DFT results

| crystal | space group | case | expt. | method | remark | result |
|---|---|---|---|---|---|---|
| scheelite strontium tungstate | - | uniaxial [110] strain of +1.5%, laterally clamped | - | HISS | - | computed direct band gap 6.835 eV |
| HfMgO₄Zn | Cm | - | - | DFT-PBEsol | - | E_form -2.65 eV per atom |
| magnesium orthogermanate | P-3m1 | - | Mg2GeO4 (Fd-3m): highest zone-centre phonon 777 cm⁻¹ (powder, Raman) | DFT-PBEsol | without LO-TO splitting | highest optical phonon frequency at Γ 777 cm-1 |
| Ag₂HgPbS₂Se₂ | Fmm2 | - | - | DFT-PBEsol | metallic, and in good metals electrons carry most of the heat; the lattice part leaves out scattering by electrons, so may be too high | softest optical mode frequency at q = 0 (negative if unstable) 25.37 cm-1; direction-averaged lattice contribution to the thermal conductivity at 300 K 0.830 W/(m K); κ_l,avg (300 K, no isotope scattering) 0.832 W/(m K) |
| Ti2VCN2 | Imm2 | - | - | HSE03 | - | average volume per atom 9.2 Å^3/atom |
| KP₂Pd₂ | I4/mmm | - | - | HISS | - | density of electronic states g(E) within roughly 0.2 eV on either side of the Fermi level 0.295 states/eV per atom |
| CoCrF₆ | R-3 | - | - | PET-OMat-S (machine-learned potential) | not the ground state | bulk elastic modulus 37 GPa |
| AlGa₃Te₄ | Pm-3m | - | - | PET-MAD-S 1.6 (machine-learned potential) | - | transverse wave speed c_T in a polycrystalline solid 2.267 km/s; θ_D from elastic constants 256.7 K |
| CaNi₄O₈ | R-3m | +1.5% biaxial strain parallel to (0001), zero out-of-plane strain | - | DFT-HSE06 | - | computed E_gap 1.55 eV |
| Zn4SeTe3 | Amm2 | - | - | DFT-PBEsol | - | computed direct band gap 0.694 eV |
| TiVTa6 | P4/mmm | - | - | PET-MAD-S 1.6 (machine-learned potential) | - | average volume per atom 17.5 Å^3/atom |
| BaMgRh2N2 | P4/mmm | - | - | DFT-PBEsol | - | C33 596.9 GPa; C44 10.25 GPa; Hill-averaged Poisson ratio 0.339 |